Calculated properties

Formula; Symmetry; System; Method; Remark; Result; expt.
PdPt4Ni3; I4/mmm; -; WC; -; "D(E) averaged from about 0.2 eV below to about 0.2 eV above EF 1.486 states/eV per atom; spin polarization P close to the Fermi level -32.83 %; largest local spin magnetic moment μ_spin 0.767 μB"; -
Mo4SiC2P; P-6m2, no. 187; -; PBEsol; -; volume per atom 12.5 Å3/atom; -
BaSr3O8; Fmmm, no. 69; uniaxially strained by -1% along [001]; RS-DDH; -; calculated direct band gap 5.348 eV; -
La3Cr2N6; I4/mmm, no. 139; spin polarisation off; MS-PBEl; doubtful: it includes the strain energy of another functional's geometry; total energy with respect to the ferromagnetically initialized calculation 207.9 meV per Cr atom; -
Ti4Se3Te5; Cm; on the lattice of Mo4Se3Te5; HSE06; -; calculated E_gap 0.00 eV; -
NaZn2AlSe4; I-42m, no. 121; -; PET-OMat-S (machine-learned potential); -; "isotropic shear modulus μ (Hill approximation) 15.74 GPa; polycrystalline Young's modulus (Hill) 42.36 GPa; elastic stiffness c11 63.61 GPa; elastic stiffness c12 36.55 GPa; elastic stiffness c13 39.38 GPa; elastic stiffness c33 53.88 GPa"; -
Mg2GeTe4; I-42m, no. 121; with the lattice vectors of Mg2SiTe4; evGW0@PBEsol; -; calculated E_gap 2.07 eV; -
1T-PdSe2; P-3m1; +1.2% uniaxial strain along [0001]; r²SCAN; -; volume per atom 20.7 Å3/atom; unstrained PdSe2 (Pbca): volume 21.20 Å³/atom (diffraction)